Calculations on SrAg2Te2 (P-3m1) with PET-OMat-S (machine-learned potential) yield a mean atomic volume of 29.9 Å^3/atom.
Calculations on Ag3Al5 (Fmm2) with r2SCAN meta-GGA yield an electron-phonon coupling strength λ of 0.364 and an electron mean free path at 300 K of 14.13 nm.
With r2SCAN meta-GGA, we obtain for Ba3Ti2O7 (Fmm2) ([010] axis strained uniaxially by -1.5%) a static dielectric constant ε0 of 30.7.
With PET-OMat-S (machine-learned potential), we obtain for Ti6HfAl (P-6m2) (under biaxial strain of -0.5% in the (0001) plane) an energy difference ΔE with respect to the unstrained lattice of 0.340 meV/atom and a mean in-plane normal stress in the tension-positive convention of -0.545 GPa.
With rSCAN, we obtain for CoAl4 (I4/mmm) a calculated bandgap of 0.00 eV.
Calculations on NbMo2W (Ama2) with HSE12 yield a calculated bandgap of 0.00 eV.
Calculations on CsHgInBr6 (P312) with DFT-LDA yield a min. optical phonon freq. at Γ (imag. as negative) of 22.58 cm-1.
Calculations on Ti2TaC3 (Immm) with DFT (PBEsol) yield a calculated bandgap of 0.00 eV.
With r2SCAN meta-GGA, we obtain for In3GaP2Sb2 (C2) ((100)-plane biaxial strain: +3%, cell clamped out of plane) an average distance from each atom to its closest neighbor of 2.580 Å, a minimum first-shell distance around Ga of 2.441 Å and a maximum distance from Ga to its first-shell neighbors of 2.718 Å.
Calculations on Al2Te3 (Cc) (under 1.5 GPa pressure) with r2SCAN meta-GGA (remark: without LO-TO splitting) yield a highest optical phonon frequency at Γ of 367 cm-1.
In experiments on PdCoO2 (R-3m), the highest zone-centre phonon is 730 cm⁻¹ (delafossite, single crystal). Calculations on delafossite PdCoO2 (R-3m) with r2SCAN meta-GGA (remark: without LO-TO splitting) yield a highest optical phonon frequency at Γ of 715 cm-1.
Calculations on NbCo (P2/m) with DFT (PBEsol) yield a mean atomic volume of 13.6 Å^3/atom.
With PET-MAD-S 1.6 (machine-learned potential), we obtain for ordered CdS0.5Se0.5 (I-42d) an energy difference ΔE with respect to the P-4m2 phase of -3.12 meV/atom.
Calculations on Hf2Ti2N3 (Imm2) with r2SCAN+SOC yield a calculated bandgap of 0.00 eV.
With PET-OMAD-S (machine-learned potential), we obtain for Rb2CsKAg4Te4 (C2/m) a bulk elastic modulus of 25 GPa.
Calculations on Rb2KTlI4 (P2/m) ([100] axis strained uniaxially by -1.2%) with rev-vdW-DF2 yield a mean atomic volume of 46.6 Å^3/atom.